formula & symmetry & system & functional & result & measured \\
\hline
Ag$_3$AsS$_3$ & #161 & - & HSE06 & Young's modulus in HSE06 22 GPa; shear modulus 8 GPa; bulk modulus 26 GPa; shear modulus of the softest plane and direction 4.9 GPa; share of the volume's shrinking that falls along the least compressible direction 2.4 % & shear modulus 11 GPa (proustite, single crystal, 298 K, isotropic average), bulk modulus 36.8 GPa (proustite, single crystal, 298 K, adiabatic) \\
zirconium manganese silicide ZrMn$_6$Si$_6$ & #191 & - & r2SCAN & largest atomic moment 2.22 μB; magnetisation 0.00 T; size of the spin polarisation at Fermi level 0.00 %; lead of parallel spins over the best other order -21 meV per magnetic atom & - \\
intermetallic TmAu$_3$Al$_7$ & #167 & - & r2SCAN & volume 17.7 Å³/atom & volume 17.56 Å³/atom (diffraction) \\
intermetallic BaRh$_2$Cu & #166 & - & r2SCAN & magnetic moment 0.00 μB/atom & - \\
Zn$_2$Si$_2$As$_3$P & #5 & - & G0W0 from r2SCAN & least direct gap by G0W0 from r2SCAN 1.96 eV; excess of the least direct gap over the band gap by G0W0 from r2SCAN 0.00 eV & - \\
chalcopyrite AgGaS$_2$ & - & - & the RPA on formation and cohesion (on r2SCAN's orbitals) & formation energy by the RPA -0.64 eV per atom; cohesive energy by the RPA 3.38 eV per atom & formation enthalpy -302.8 kJ/mol (298 K, EMF) \\
Ba3Sr4O7 & Immm & - & G0W0 from r2SCAN, before the exciton & computed band gap by G0W0, before the exciton 4.49 eV & - \\
Y2OsGa3 & Cm & - & r2SCAN & volume 19.9 Å³/atom & - \\
BaIBr & #62 & - & r2SCAN+rVV10 & bulk modulus 30 GPa & - \\
Fe3Sn2 & R-3m & - & PBEsol & largest atomic moment 2.07 μB; magnetisation 0.90 T; size of the spin polarisation at Fermi level 26 %; lead of parallel spins over the best other order 13 meV per magnetic atom & ordered moment 2.1 μB (single crystal, for Fe, 5 K, saturation magnetization per Fe), net moment 1.26 μB/atom (roughly, at 5 K, by magnetometry, on a single crystal) \\
intermetallic Au$_7$ZnAl$_2$ & #139 & - & r2SCAN & formation energy -0.23 eV/atom & - \\
Y3Ni3Ga8 & Cm & - & r2SCAN & bulk modulus 96 GPa & - \\
ScI3 & R-3 & - & HSE06 & computed least direct gap 3.29 eV & - \\
ordered AlAs$_{0.5}$P$_{0.5}$ & #115 & - & r2SCAN & magnetic moment 0.00 μB/atom & - \\
intermetallic ScMgIn & #189 & (30$\bar{3}$1)-oriented surface & r2SCAN & surface energy 1.16 J/m2 & - \\
C2H6PONSCl2 & P-1 & - & HSE06 & computed band gap 5.15 eV & - \\